DFT results

crystal & symmetry & functional & remark & result & experimental value \\
\hline
monoclinic Cu2MoO5 & No. 12 & r2SCAN & - & highest phonon frequency 987 cm-1; highest longitudinal phonon frequency at gamma 987 cm-1; mean phonon frequency 353 cm-1; Debye temperature of the mean phonon frequency 676 K; widest phonon gap 196 cm-1; zero point energy 65.6 meV/atom & - \\
trigonal EuSnTeO6 & No. 149 & r2SCAN & may be too low, without LO-TO splitting & highest phonon frequency 634 cm-1 & - \\
PtSnSe4 & P2/m & r2SCAN+rVV10 & - & highest phonon frequency 236 cm-1; highest longitudinal phonon frequency at gamma 235 cm-1; mean phonon frequency 155 cm-1; Debye temperature of the mean phonon frequency 297 K; widest phonon gap 0 cm-1; zero point energy 28.7 meV/atom & - \\
tetragonal Cu2InGaSe4 & No. 82 & r2SCAN & - & highest phonon frequency 245 cm-1; highest longitudinal phonon frequency at gamma 244 cm-1; mean phonon frequency 145 cm-1; Debye temperature of the mean phonon frequency 278 K; widest phonon gap 12 cm-1; zero point energy 27.0 meV/atom & - \\
monoclinic BaFeF5 & No. 14 & r2SCAN+U & - & highest phonon frequency 584 cm-1; highest longitudinal phonon frequency at gamma 583 cm-1; mean phonon frequency 249 cm-1; Debye temperature of the mean phonon frequency 477 K; widest phonon gap 29 cm-1; zero point energy 46.3 meV/atom & - \\
LaVGe3 & P63/mmc & r2SCAN & may be too low, without LO-TO splitting & highest phonon frequency 295 cm-1 & - \\
triclinic YPdF6 & No. 2 & r2SCAN & - & highest phonon frequency 621 cm-1; highest longitudinal phonon frequency at gamma 621 cm-1; mean phonon frequency 256 cm-1; Debye temperature of the mean phonon frequency 490 K; widest phonon gap 0 cm-1; zero point energy 47.5 meV/atom & - \\
tetragonal NdRh4B4 & No. 137 & r2SCAN & - & highest phonon frequency 719 cm-1; mean phonon frequency 284 cm-1; Debye temperature of the mean phonon frequency 544 K; widest phonon gap 151 cm-1; zero point energy 52.7 meV/atom; isochoric specific heat at 298 K 0.312 J/(g K) & - \\
cubic ZnMn2S4 & No. 227 & r2SCAN & - & highest phonon frequency 372 cm-1; mean phonon frequency 201 cm-1; Debye temperature of the mean phonon frequency 386 K; widest phonon gap 10 cm-1; zero point energy 37.4 meV/atom; isochoric specific heat at 298 K 0.527 J/(g K) & - \\
La3CuGeS7 & P63 & r2SCAN & - & highest phonon frequency 429 cm-1; highest longitudinal phonon frequency at gamma 429 cm-1; mean phonon frequency 195 cm-1; Debye temperature of the mean phonon frequency 374 K; widest phonon gap 55 cm-1; zero point energy 36.2 meV/atom & - \\
monoclinic Sr2MnTaO6 & No. 14 & r2SCAN+U & - & highest phonon frequency 843 cm-1; mean phonon frequency 315 cm-1; Debye temperature of the mean phonon frequency 605 K; widest phonon gap 47 cm-1; zero point energy 58.6 meV/atom; isochoric specific heat at 298 K 0.395 J/(g K) & - \\
hexagonal CrB2 & No. 194 & r2SCAN & - & highest phonon frequency 1094 cm-1; mean phonon frequency 548 cm-1; Debye temperature of the mean phonon frequency 1052 K; widest phonon gap 0 cm-1; zero point energy 101.9 meV/atom; isochoric specific heat at 298 K 0.599 J/(g K) & CrB2 (P6/mmm): Debye temperature 570 K (calorimetric, low temperature, acoustic modes only convention, low-temperature heat capacity) \\
orthorhombic LaPO4 & No. 63 & r2SCAN & - & highest phonon frequency 1149 cm-1; highest longitudinal phonon frequency at gamma 1149 cm-1; mean phonon frequency 453 cm-1; Debye temperature of the mean phonon frequency 869 K; widest phonon gap 294 cm-1; zero point energy 84.3 meV/atom & - \\
HfO2 & Pmn21 & r2SCAN & - & highest phonon frequency 725 cm-1; highest longitudinal phonon frequency at gamma 725 cm-1; mean phonon frequency 367 cm-1; Debye temperature of the mean phonon frequency 703 K; widest phonon gap 0 cm-1; zero point energy 68.2 meV/atom & HfO2 (P21/c): Debye temperature 484 K (polycrystal, from elastic constants, from sonic-resonance elastic moduli) \\
monoclinic SrV6O11 & No. 9 & r2SCAN+U & - & highest phonon frequency 767 cm-1; highest longitudinal phonon frequency at gamma 746 cm-1; mean phonon frequency 366 cm-1; Debye temperature of the mean phonon frequency 702 K; widest phonon gap 20 cm-1; zero point energy 68.0 meV/atom & - \\
scheelite-type BaMoO4 & No. 88 & r2SCAN & - & highest phonon frequency 912 cm-1; highest longitudinal phonon frequency at gamma 912 cm-1; mean phonon frequency 342 cm-1; Debye temperature of the mean phonon frequency 657 K; widest phonon gap 408 cm-1; zero point energy 63.7 meV/atom & Debye temperature 295 K (calorimetric, relaxation calorimetry at very low temperatures) \\